| Crystal | Space group | System | Functional | Result | experiment |
|---|---|---|---|---|---|
| α-quartz SiO2 | P3221 | - | PET-OMat-S (machine-learned potential) | cell volume per atom 13 Å³ per atom | volume 12.58 Å³/atom (diffraction) |
| Ga3AsSb2 | P3m1 | (11-20) surface, 6.3 Å film | PBEsol | mean NN distance 2.549 Å; film thickness (nucleus to nucleus) 4.901 Å; minimum atomic pair distance r<sub>min</sub> 2.433 Å | - |